DFT results

With an estimate of Ce³⁺'s light (PBEsol ΔSCF and a learned potential's force constants), we obtain for trigonal Ca<sub>2</sub>SeCl<sub>2</sub> (P-3m1, #164) an estimated Stokes shift for trivalent cerium of 0.29 eV and an estimated FWHM of each of the two Ce³⁺ emission bands at room temperature of 207 meV.
With RPBE, we obtain for the (011) surface of RhAs (Pnma) a H adsorption energy (RPBE) of 0.18 eV, a *CH<sub>3</sub> adsorption energy ΔE from RPBE of 0.81 eV and an E<sub>ads</sub>(H) − E<sub>ads</sub>(CH<sub>3</sub>) (RPBE) of -0.63 eV.